Computed values

* HfS (Fm-3m): DFT (r2SCAN) cell volume per atom 17.1 A^3/atom
* antifluorite Sr2Si: hybrid DFT (HSE06) cell volume per atom 37.0 A^3/atom [measured: Sr2Si (Pnma): volume 33.35 Å³/atom (diffraction)]